Crystal & Space group & Case & measured & Theory & Result \\
\hline
Sr3GeO & Pnma & - & - & r2SCAN+rVV10 & computed band-gap energy 0.57 eV \\
Ta2Au6Al & C2/m & compare: mixture & - & PBEsol against the same mixture relaxed again & energy above the competing phase assemblage at the GGA-PBEsol level 3 meV per atom \\
Sn5Te6 & R-3m & - & - & r2SCAN+rVV10 & mean atomic volume 31.8 Å3/atom \\
Ga₁₀Zn₃Ge₃P₁₆ & P4̄3n, no. 218 & - & - & DFT (r2SCAN) & computed band-gap energy 1.71 eV \\
BiPb₂RbSe₄ & R3m, no. 160 & - & - & r2SCAN+rVV10 & mean atomic volume 30.6 Å3/atom \\
AuLu₃O₆ & P1̄, no. 2 & - & - & DFT (r2SCAN) & mean atomic volume 13.0 Å3/atom \\
ScZrTe4 & P2/m & - & - & r2SCAN+rVV10 & bulk modulus K 30 GPa \\
ThAl₂SrO₆ & Cmcm, no. 63 & - & - & DD-RSH-CAM with spin-orbit coupling & computed DD-RSH-CAM Eg(min. direct) − Eg(fundamental) 0.00 eV \\
GaNH₂F₂ & Cc, no. 9 & - & - & vdW-DF3-opt2 & density 3.81 g cm⁻³; decomposition energy (negative if stable) 25 meV per atom \\
TeSO6 & P-1 & - & - & r2SCAN+D4 & formation energy -1.06 eV/atom \\
Zr5ZnSn3 & Cmcm & - & - & DFT (r2SCAN) & bulk modulus K 106 GPa \\
Ir₃Si₂ & P3̄m1, no. 164 & - & Ir3Si2 (hexagonal, P63/mmc): density 15.22 g/cm³ & DFT (r2SCAN) & density 14.89 g cm⁻³; decomposition energy (negative if stable) -66 meV per atom; energy of cohesion 6.82 eV/atom; N(EF) 0.20 per eV per atom \\
Pt7IrO15F & R3 & - & - & HSEsol & net magnetization 0.00 Bohr magnetons per atom \\
Si₁₂O₂₃ & P2, no. 3 & - & - & DFT (r2SCAN) & net magnetization 0.00 Bohr magnetons per atom \\
Ta4Rh9Pt7 & P4/mmm & - & - & DFT (PBEsol) & rigidity modulus 140 GPa; E 362 GPa \\
Sc4V2O11 & P-1 & - & - & r2SCAN+U & formation energy -3.30 eV/atom \\
Mo₄Rb₅AsO₁₆ & P1̄, no. 2 & - & - & DFT (r2SCAN) & net magnetization 0.00 Bohr magnetons per atom \\
SnGaSbO₆ & Pnc2, no. 30 & - & - & DFT (r2SCAN) & formation energy -1.81 eV/atom \\
Ti₃SiO & Cmcm, no. 63 & - & - & DFT (r2SCAN) & density 4.81 g cm⁻³; decomposition energy (negative if stable) -15 meV per atom; energy of cohesion 5.91 eV/atom; N(EF) 0.38 per eV per atom \\
BiCaNa₃O₅ & C2/m, no. 12 & - & - & r2SCAN+rVV10 & mean atomic volume 12.8 Å3/atom \\
ZrLa₄N₅ & I4, no. 79 & - & - & DFT (r2SCAN) & bulk modulus K 127 GPa \\
LiGeO₂F & Pnma, no. 62 & - & - & r2SCAN+rVV10 & rigidity modulus 98 GPa; E 243 GPa \\
Nb₂SiBAs₂ & P4̄m2, no. 115 & - & - & DFT (r2SCAN) & bulk modulus K 172 GPa \\
Zr₅H₆S₄ & I4/mmm, no. 139 & - & - & DFT (r2SCAN) & formation energy -1.05 eV/atom \\
Zr6TlAl6C9Sb2 & P-3m1 & - & - & r2SCAN+rVV10 & density 5.98 g cm⁻³; decomposition energy (negative if stable) 40 meV per atom; energy of cohesion 6.26 eV/atom; N(EF) 0.21 per eV per atom \\
germanium selenide & Cmcm, no. 63 & - & GeSe (Pnma): volume 22.91 Å³/atom (diffraction) & r2SCAN+rVV10 & mean atomic volume 26.2 Å3/atom \\
Pt₃Fe₅ & P4/mmm, no. 123 & - & - & DFT (r2SCAN) & net magnetization 1.88 Bohr magnetons per atom \\
PbAl₅Mn₄ & P4/nmm, no. 129 & - & - & DFT (r2SCAN) & net magnetization 0.00 Bohr magnetons per atom \\
Cs₄BeGa₃Ti₃O₁₆As & P1, no. 1 & - & - & hybrid DFT (HSE06) & formation energy -2.36 eV/atom \\
LiSiB₆ & Imma, no. 74 & - & - & DFT (r2SCAN) & density 2.32 g cm⁻³; decomposition energy (negative if stable) 82 meV per atom; energy of cohesion 5.55 eV/atom \\
MgBiLiO₄ & P4₁22, no. 91 & - & - & r2SCAN+rVV10 & mean atomic volume 11.9 Å3/atom \\
HfLi₂N₂ & P3̄m1, no. 164 & - & - & DFT (r2SCAN) & formation energy -1.36 eV/atom \\